Calculated properties

Q: What does HSE06 give for tetragonal NbAu$_{4}$ in I4/mmm?
A: The volume is 17.5 Å³/atom.

Q: What does HSE06 give for Gd2Zn2In in P4/mbm?
A: The volume is 23.6 Å³/atom.

Task: estimate the WC result for trigonal MgZn$_{2}$O$_{3}$ in P$\bar{3}$m1 (-0.8% (0001) biaxial strain).
Answer: volume 9.5 Å³/atom

Task: estimate the HSE06 result for Au5Si3 in P4/mmm.
Answer: volume 16.9 Å³/atom

Task: estimate the vdW-DF2 result for tetragonal LuNb$_{2}$Al$_{4}$ in I4/mmm (+2% (001) biaxial strain).
Answer: volume 19.5 Å³/atom

Task: estimate the HSEsol result for Rh7Ag in Fm-3m (-1.2% biaxial strain in the (001) plane).
Answer: volume 13.4 Å³/atom

Task: estimate the HSE06 result for monoclinic ScYSe$_{3}$ in P2$_{1}$/m.
Answer: volume 27.0 Å³/atom

Task: estimate the LAK result for tetragonal TaNi$_{6}$Cd in P4/mmm (-2% (001) biaxial strain).
Answer: volume 12.8 Å³/atom

Task: estimate the HSE06+D3 result for trigonal ordered In$_{0.625}$Ga$_{0.375}$Te$_{0.5}$Se$_{0.5}$ in P3m1 (-1.5% (0001) biaxial strain).
Answer: volume 30.4 Å³/atom

Task: estimate the MACE-MPA-0 (machine-learned potential) result for CuCo5 in Cmmm.
Answer: volume 11.1 Å³/atom

Q: What does GGA-PBEsol give for tetragonal ordered TiFeRhAl$_{0.5}$Ga$_{0.5}$ in P$\bar{4}$m2?
A: The volume is 12.8 Å³/atom.

Q: What does MACE-MPA-0 (machine-learned potential) give for orthorhombic ScWCo in Imma?
A: The volume is 15.9 Å³/atom.

Q: What does rVV10 give for DyIBr in P21/m?
A: The volume is 36.4 Å³/atom.

Q: What does r2SCAN+D3(BJ)-ATM give for C6H14N2 in P21/c (+1.5% biaxial strain in the (001) plane)?
A: The volume is 7.8 Å³/atom.
As measured, unstrained C6H14N2 (P21/c) has a volume of 8.56 Å³/atom (170 K, diffraction).

Task: estimate the SCAN+rVV10 result for tetragonal Ga$_{2}$TeSe$_{4}$ in I4/m (-1% uniaxial strain parallel to [001]).
Answer: volume 25.7 Å³/atom

Task: estimate the HSE06+D3(BJ) result for trigonal GaSbSe$_{2}$Te in P3m1.
Answer: volume 24.3 Å³/atom